Computed values

## SrLa2P2Cl2 (space group Cc), +0.5% (001) biaxial strain
PBEsol results
unit-cell parameter a: 9.152 Å
unit-cell parameter b: 12.69 Å
lattice parameter c: 7.425 Å
calculated density: 4.593 g/cm3
average nearest-neighbor distance: 2.872 Å
shortest Cl–X distance (X in the first shell): 2.891 Å

## NaLaTi2O6 (space group P4/mmm)
r2SCAN results
unit-cell parameter a: 3.866 Å
lattice parameter c: 7.827 Å
calculated density: 5.019 g/cm3
average nearest-neighbor distance: 2.084 Å
shortest Na–X distance (X in the first shell): 2.734 Å
d_max from Na to its first coordination shell: 2.842 Å

## SnSi3O8 (space group P2/m), -1.6% (001) biaxial strain
PBEsol results
unit-cell parameter a: 4.241 Å
unit-cell parameter b: 2.771 Å
lattice parameter c: 8.917 Å
calculated density: 5.244 g/cm3
average nearest-neighbor distance: 1.809 Å
shortest Si–X distance (X in the first shell): 1.783 Å

## Cs2LiGaH4F2 (space group C2/m), +1% uniaxial strain along [001]
PBEsol results
unit-cell parameter a: 10.61 Å
unit-cell parameter b: 6.014 Å
lattice parameter c: 5.007 Å
calculated density: 3.997 g/cm3
average nearest-neighbor distance: 2.046 Å
shortest H–X distance (X in the first shell): 1.724 Å

## InGa2N3 (space group I-4m2), under uniaxial strain of +2% in the [001] direction
PBEsol results
unit-cell parameter a: 3.259 Å
lattice parameter c: 14.36 Å
calculated density: 6.455 g/cm3
average nearest-neighbor distance: 1.993 Å
shortest N–X distance (X in the first shell): 1.963 Å
d_max from N to its first coordination shell: 2.139 Å

## VMn3O8 (space group Pmmm), +1.5% (010) biaxial strain
PBE results
remark: doubtful
unit-cell parameter a: 2.904 Å
unit-cell parameter b: 6.280 Å
lattice parameter c: 6.449 Å
calculated density: 4.853 g/cm3
average nearest-neighbor distance: 1.910 Å
shortest O–X distance (X in the first shell): 1.899 Å

## Nb3Mn8Al (space group P3m1)
PBE results
unit-cell parameter a: 4.771 Å
lattice parameter c: 7.872 Å

## Sc3CoC4 (space group Immm), +3% (001) biaxial strain
PBEsol results
unit-cell parameter a: 3.509 Å
unit-cell parameter b: 4.419 Å
lattice parameter c: 11.65 Å
calculated density: 4.446 g/cm3
average nearest-neighbor distance: 1.870 Å
shortest Co–X distance (X in the first shell): 2.055 Å
measured: Sc3CoC4 (orthorhombic high-temperature phase, Immm): a = 3.395, b = 4.373, c = 11.993 Å (powder X-ray diffraction, on the paper's own axes)